DFT results

TaLaO$_{4}$ (Cmc2$_{1}$, no. 36) | vdW-DF | formation energy -3.50 eV/atom
MgAuGaSe3 (Cm) | HSE06 | formation energy -0.73 eV/atom
ZrNi6Al (P4/mmm) | WC (remark: doubtful: it includes the strain energy of another functional's geometry) | formation energy -0.46 eV/atom
Al$_{7}$P$_{2}$As$_{4}$Sb (R3m, no. 160) | GGA-PBEsol | formation energy -0.40 eV/atom
PdTi$_{2}$N (R$\bar{3}$m, no. 166) | GGA-PBEsol | formation energy -1.27 eV/atom
La$_{3}$NOS$_{2}$ (C2/m, no. 12) | r²SCAN | formation energy -2.67 eV/atom
Ni$_{2}$SrBaSi$_{2}$ (P4mm, no. 99) | GGA-PBEsol | formation energy -0.53 eV/atom
AgTiHf (P4/nmm, no. 129) | MS-PBEl | formation energy -0.09 eV/atom
Zn$_{3}$MgNa$_{2}$KRbP$_{4}$ (Cm, no. 8) | PET-OMAD-S (machine-learned potential) | formation energy -0.45 eV/atom
ordered GeSe$_{0.25}$S$_{0.75}$ (Pm, no. 6) | r2SCAN+rVV10 | formation energy -0.30 eV/atom
SnCu$_{2}$Y (Fm$\bar{3}$m, no. 225) | r2SCAN+SOC | formation energy -0.37 eV/atom
VSiGe (P3212) | GGA-PBEsol | formation energy -0.40 eV/atom
Ag$_{3}$Li$_{2}$NaC$_{6}$ (R32, no. 155) | HSE06 | formation energy 0.36 eV/atom
ordered ZnTe$_{0.75}$Se$_{0.25}$ (Cm, no. 8) | GGA-PBEsol | formation energy -0.32 eV/atom
SrMgZn2H4F4 (Cmmm) | mBEEF (remark: doubtful: it includes the strain energy of another functional's geometry) | formation energy -1.64 eV/atom
Al$_{2}$SiS (I$\bar{4}$2d, no. 122) | MS2 (remark: doubtful: it includes the strain energy of another functional's geometry) | formation energy -0.47 eV/atom
AgLiLa$_{4}$Mg$_{6}$ (Fmm2, no. 42) | HSE06 | formation energy -0.13 eV/atom
ZrGe$_{2}$O$_{6}$ (P$\bar{3}$1m, no. 162) | r2SCAN+D3(BJ) | formation energy -2.48 eV/atom
GaZn$_{2}$PN$_{4}$ (I$\bar{4}$, no. 82) | r²SCAN | formation energy -0.59 eV/atom
Ni3InSn2 (P6/mmm) | LDA (remark: doubtful: it includes the strain energy of another functional's geometry) | formation energy -0.31 eV/atom
orthorhombic Sb$_{2}$Se$_{3}$ (Pnma, no. 62) | LDA (remark: doubtful: it includes the strain energy of another functional's geometry) | formation energy -0.23 eV/atom [experiment: formation enthalpy = -127.9 kJ/mol, or -0.2651 eV/atom (powder, 298.15 K, direct-synthesis block calorimetry)]
TiNiAs (P63/mmc) | HSE06 | formation energy -0.74 eV/atom
AlIn$_{3}$P$_{3}$Sb (Cm, no. 8) | BLYP (remark: doubtful: it includes the strain energy of another functional's geometry) | formation energy -0.31 eV/atom
Sn$_{3}$Ir$_{3}$Ru$_{3}$In$_{2}$Mg (Imm2, no. 44) | GGA-PBEsol | formation energy -0.14 eV/atom